- Sr₂Pt₃O₈ (R3̄m, No. 166), nonmagnetic calculation: r2SCAN computed energy gap 1.0 eV
- V₃MoO₆ (R3, No. 146): r2SCAN+U+rVV10 computed energy gap 0.8 eV
- Ag₂CuPO₄ (P1, No. 1): HSE06 computed energy gap 1.6 eV
- silver bismuth sulfide (AgBiS₂) (R3̄m, No. 166): HSE06 computed energy gap 1.1 eV [measured: AgBiS2 (alloy, Fm-3m): band gap 0.79 eV (photothermal deflection spectroscopy)]